Computed values

PdAu2Sn4 (R-3m, no. 166), +3% uniaxial strain along [0001] | r2SCAN+SOC | density of states N(E) averaged over approximately EF ± 0.2 eV: 0.398 states/eV per atom | E_strained − E_unstrained: 4.100 meV/atom | longitudinal stress in uniaxial tension (+) or compression (−): 1.908 GPa
LaYTl2Te3S (Pm, no. 6) | LDA (remark: doubtful) | average electron effective mass: 0.75 m₀
B4P3Sb (P3m1, no. 156) | GFN1-xTB (tight binding) | min. optical phonon freq. at Γ (imag. as negative): 88.81 cm^-1
Al5C3N (P63mc), +1.5% biaxial strain in the (10-10) plane | GW (G0W0 from PBEsol) | calculated lowest direct bandgap: 2.444 eV
PtZnIn2 (P63/mmc, no. 194) | PBEsol | ΔEf: -0.23 eV per atom
Ca3Mn2O5 (Immm) | HSE06 | density of states N(E) averaged over approximately EF ± 0.4 eV: 0.093 states/eV per atom | spin polarization near the Fermi level: 16.01 % | largest local spin magnetic moment μ_spin: 3.225 Bohr magnetons
Ru2Si (P-62m) | revTPSS | density of states N(E) averaged over approximately EF ± 0.2 eV: 0.733 states/eV per atom
Rb2HfIBr5 (I4mm, no. 107) | PBEsol | average high-frequency dielectric constant: 3.668 | directionally averaged long-wavelength refractive index: 1.915 | optical birefringence (extraordinary minus ordinary): 0.039
K2Ag2ThS4 (C2/m, no. 12), +1.6% uniaxial strain along [100] | HSE06 (remark: without LO-TO splitting) | highest optical phonon frequency at Γ: 283 cm^-1
HfZrSe2Te2 (Cm, no. 8), +1.5% biaxial strain in the (100) plane | rVV10 | cell volume per atom: 29.3 A^3/atom
kagome-staircase nickel orthovanadate | r2SCAN | highest phonon frequency at q = 0 for the cell used in the calculation: 869.3 cm^-1 | largest local spin magnetic moment μ_spin: 1.639 Bohr magnetons [experimental value: ordered moment 2.28 μB (single crystal, for Ni, 0.1 K, single-crystal neutron diffraction)]
TiAlSi (Cmcm, no. 63) | HSE12 | density of states N(E) averaged over approximately EF ± 0.2 eV: 0.248 states/eV per atom
LaScCu2O4 (P-3m1, no. 164) | HSE06 | cell volume per atom: 15.6 A^3/atom
Ba2SiGeO6 (P21, no. 4) | r2SCAN (remark: without LO-TO splitting) | highest optical phonon frequency at Γ: 1001 cm^-1
SiGeO4 (P1, no. 1) | r2SCAN+D3(BJ)-ATM | average high-frequency dielectric constant: 2.640 | directionally averaged long-wavelength refractive index: 1.625
Sr2PtSe (R-3m, no. 166) | PBEsol (remark: doubtful) | static relative permittivity: 15.2
BaBeAsH (P3m1, no. 156) | PBEsol | ΔEf: -0.73 eV per atom
Hf3TeSe5 (P31m, no. 157) | vdW-DF3-opt1 | calculated band-gap energy: 0.27 eV
SnPb3Cl8 (Cm) | r2SCAN | ρ: 4.757 g/cm³ | ⟨dNN⟩: 2.805 angstrom | a-axis lattice constant: 11.17 angstrom | lattice parameter b: 8.887 angstrom | unit-cell parameter c: 7.829 angstrom | β angle of the conventional unit cell: 113.1 °
K3WS4 (I-43m, no. 217) | MS-B86bl | density of states N(E) averaged over approximately EF ± 0.4 eV: 0.582 states/eV per atom
Ba4SbCl5 (Immm) | PBEsol (remark: without LO-TO splitting) | highest optical phonon frequency at Γ: 178 cm^-1
In3Ga5P2As6 (R3m, no. 160), +3.6% shear strain between [1-100] and [0001] | GW (G0W0 from r2SCAN) | calculated lowest direct bandgap: 0.760 eV
AuNi (Pm-3m) | PBEsol | ΔEf: 0.10 eV per atom
TlCdInI2Br4 (C2, no. 5) | PBEsol | min. optical phonon freq. at Γ (imag. as negative): 23.76 cm^-1 | average high-frequency dielectric constant: 4.685 | directionally averaged long-wavelength refractive index: 2.164
ScSbO4 (P21/c, no. 14) | LDA | ΔEf: -2.71 eV per atom
Zr2FePd (P4/mmm, no. 123) | vdW-DF-cx | density of states N(E) averaged over approximately EF ± 0.4 eV: 0.921 states/eV per atom | spin polarization near the Fermi level: 10.65 % | largest local spin magnetic moment μ_spin: 1.227 Bohr magnetons
Ti2Ni (I4/mmm, no. 139), -1.2% biaxial strain in the (001) plane | PBEsol | min. optical phonon freq. at Γ (imag. as negative): 183.0 cm^-1
Ga3AsSb2 (P3m1, no. 156) | PBEsol | elastic Debye temperature θD: 271.4 K
Mg5S4Te (I-4m2), +2% biaxial strain in the (001) plane, other dimensions held | PBEsol | min. optical phonon freq. at Γ (imag. as negative): 52.37 cm^-1 | average high-frequency dielectric constant: 4.540 | directionally averaged long-wavelength refractive index: 2.131 | optical birefringence (extraordinary minus ordinary): -0.005
orthorhombic tridymite (SiO2) (C2221), -3% uniaxial strain along [001], other dimensions held | HSE06+BSE | Eb^exc of the direct-exciton ground state: 1.303 eV | BSE refractive index at 589 nm: 1.538 [experimental value: unstrained SiO2 (quartz, P3121): refractive index 1.5 (mean value); unstrained SiO2 (α-quartz, P3121): exciton binding energy 0.6 eV (single crystal, approximate, absorption edge minus first exciton peak)]
Pt3ZnGa2 (P4/mmm) | PBEsol | min. optical phonon freq. at Γ (imag. as negative): 44.53 cm^-1
GeSbO2I (I4mm, no. 107) | HSE06 | ρ: 6.102 g/cm³ | ⟨dNN⟩: 2.424 angstrom | a-axis lattice constant: 3.806 angstrom | unit-cell parameter c: 13.27 angstrom | mean Ge-site bond distance (CN = 4): 2.178 angstrom